First-principles data

Formula, Space group, System, Method, Volume per atom [Å³/atom], expt.
CsSbSe3, Immm, -, r²SCAN+rVV10, 35.0, -
CuTaF6, R-3, -, r²SCAN, 14.0, -
HgZn2(SH)S2Cl, P21/m, -, HSE06+D3, 20.4, -
NiIrSi4, I41/amd, -, r²SCAN, 14.1, -
Rb2Sc2Te3S, R3m, -, r²SCAN+rVV10, 30.9, -
LaIr, Cmcm, -, r²SCAN+rVV10, 23.6, -
TlAsO4, Cmcm, -, r²SCAN+rVV10, 13.7, -
MoSi2, Cccm, NSP calculation, r²SCAN, 13.3, MoSi2 (I4/mmm): volume = 13.42 Å³/atom (diffraction)
LiCa2CeSeS3, Cmcm, -, r²SCAN, 22.8, -
RbTaTeO6, Imma, -, r²SCAN, 15.1, -
Na6Mg3Si4Se12, P2, -, r²SCAN+rVV10, 23.1, -
Rb2Ba3Si4Te4O24, R-3, -, r²SCAN+rVV10, 14.0, -
Pb3HfO8, P2/c, -, r²SCAN, 13.3, -
Ca3SiO5, I4/m, -, r²SCAN, 12.3, Ca3SiO5 (Cm): volume = 13.36 Å³/atom (diffraction)
Mg4Al11O20, R-3m, -, r²SCAN, 9.4, -
Al3AsS3, P3m1, -, r²SCAN+rVV10, 20.4, -
NaInTe2, I-42d, -, HSE06+D3, 34.8, NaInTe2 (I4/mcm): volume = 31.53 Å³/atom (diffraction)
BiCuBr4, P4122, -, r²SCAN, 31.3, -
C15 Laves phase BaPd2, Fd-3m, -, r²SCAN, 21.4, -
Li3Ba3LaSm2O9, C2221, -, r²SCAN+rVV10, 15.5, -
NaCuAl2S4, Pmn21, -, r²SCAN, 20.5, -
Na26YNb7O32, P1, -, r²SCAN, 12.3, -
ordered Sr0.25Ca0.75Se, Pm-3m, -, r²SCAN+rVV10, 27.1, -
Y11Ta4TcO28, P1, -, r²SCAN, 13.2, -
SrIr3Te6, P-31m, -, r²SCAN, 30.4, -
MgZnGe2Te5, P3m1, -, r²SCAN+rVV10, 27.9, -
V2O5, C2/m, -, r²SCAN+U+rVV10, 11.0, volume = 12.42 Å³/atom (diffraction)
CaCo2Pt2, I4/mmm, -, r²SCAN, 17.4, -
La3InGa2N6, Cc, -, r²SCAN+rVV10, 15.0, -
KNa11Rh6F36, P3, -, r²SCANh, 13.0, -
ZrCoNiGaAl4, I4mm, -, r²SCAN, 14.4, -
MgNiIn, F-43m, -, r²SCAN, 18.9, -